DFT results

AgPt in P4/mmm
functional: PET-OMAD-S (machine-learned potential)
cell volume per atom: 15.7 Å3/atom

SrMg₂N₂ in P3̄m1
functional: PBEsol
cell volume per atom: 14.3 Å3/atom

geikielite (MgTiO₃) in R3̄
functional: revPBE
remark: doubtful
electron effective mass: 3.88 mₑ

layered LiCoO₂, +2.4% (0001) biaxial strain
functional: PBEsol
softest optical mode frequency at q = 0 (negative if unstable): 224.9 1/cm
lattice thermal conductivity at room temperature, averaged over x, y and z: 20.81 W m⁻¹ K⁻¹
κ_lat ⊥ c at room temperature: 28.20 W m⁻¹ K⁻¹
c-axis component of the lattice thermal conductivity tensor at room temperature: 6.047 W m⁻¹ K⁻¹
mean κ_lat of the monoisotopic crystal at room temperature: 21.12 W m⁻¹ K⁻¹
measured: unstrained LiCoO2 (R-3m): thermal conductivity 4 W/(m K) (polycrystal, 280 K, steady-state)

CrB-type ScSi in Cmcm
functional: LDA
DOS near EF (about ±0.2 eV): 0.531 states/eV per atom
Fermi velocity averaged over the Fermi surface: 4.204 10⁵ m/s

hexagonal close-packed Zn
functional: PBE
DOS near EF (about ±0.2 eV): 0.199 states/eV per atom
Fermi velocity averaged over the Fermi surface: 13.88 10⁵ m/s

NaInO₂ in R3̄m
functional: SCAN
remark: doubtful
hole effective mass mh* harmonically averaged over directions: 1.480 mₑ

RuRh₃ in Pm3̄m
functional: PBEsol
longitudinal sound speed in the polycrystalline material: 6.679 km/s
transverse wave speed cT in a polycrystalline solid: 3.879 km/s
Debye temperature from elastic constants: 538.5 K
measured: Rh0.75Ru0.25 (alloy, Fm-3m): Debye temperature 396.9 K (calorimetric, from 1.4 to 4.2 K data, low-temperature specific heat)